crystal, symmetry, system, method, remark, result, measured
Ta3W2Mo3, Immm, [010] axis strained uniaxially by +0.8%, MACE-MPA-0 (machine-learned potential), -, E_strain 0.870 meV per atom; longitudinal stress in uniaxial tension (+) or compression (−) 2.098 GPa, -
W2B, I4/mcm, at p = 6 GPa, r2SCAN-L, -, calculated band-gap energy 0.00 eV, "W2B (I4/mcm) at ambient pressure: band gap = 0 eV (a metal, no gap)"
Ti3VSe3Te5, P3m1, -, LDA, -, DOS within ~0.4 eV of EF 0.675 states/eV per atom; spin polarization around the Fermi energy -3.33 %; largest atomic spin magnetic moment 0.877 μB, -
C8H6I4, P-1, at p = 3 GPa, rVV10, -, atomic volume 14.4 Å3/atom, -
ZrW2MoSe3S5, Pm, [100] axis strained uniaxially by +1%, GFN1-xTB (tight binding), doubtful: it relaxed to a cell whose proportions differ from the given one's by over 8%, E_strain 0.621 meV per atom; longitudinal stress in uniaxial tension (+) or compression (−) 1.146 GPa, -
SiGeC2, P3m1, -, AM05, -, calculated lowest direct band-gap energy E_dir 3.161 eV, -
CrPt6Cu, Fm-3m, at p = 2 GPa, PBEsol, -, unit cell dimension a 7.674 Å; volumetric mass density 18.90 g/cm^3; mean nearest-neighbor separation 2.713 Å; shortest Cr–neighbor distance in the first coordination shell 2.713 Å; longest Cr bond length in the first coordination shell 2.713 Å; dilatation ΔV/V -0.752 %, -
Co4Au5In, P4/mmm, -, LDA, doubtful: it includes the strain energy of another functional's geometry, formation energy from the elements 0.25 eV/atom, -